First-principles data

Compound	Symmetry	measured	Theory	Result
KC	I41/acd, #142	volume = 26.00 Å³/atom (diffraction)	PET-OMAD-S (machine-learned potential)	volume per atom 25.5 A^3/atom
ordered Mg0.5Zn0.5F2	Cmmm, #65	-	PBE+D3(BJ)	effective mass of electrons 0.51 m0
MnFe6Pt2Ni	P4mm, #99	-	PET-OMat-S (machine-learned potential)	elastic tensor component C44 96.25 GPa; Poisson's ratio νH in the Hill approximation 0.330; polycrystalline P-wave velocity 4.666 km/s; transverse sound velocity vt of the polycrystalline aggregate 2.351 km/s; Debye temperature from elastic constants 340.3 K
Si4CSn3	Pm, #6	-	DFT-r2SCAN	minimum first-shell distance around Si 1.905 Å; longest Si–neighbour distance in the first coordination sphere 2.714 Å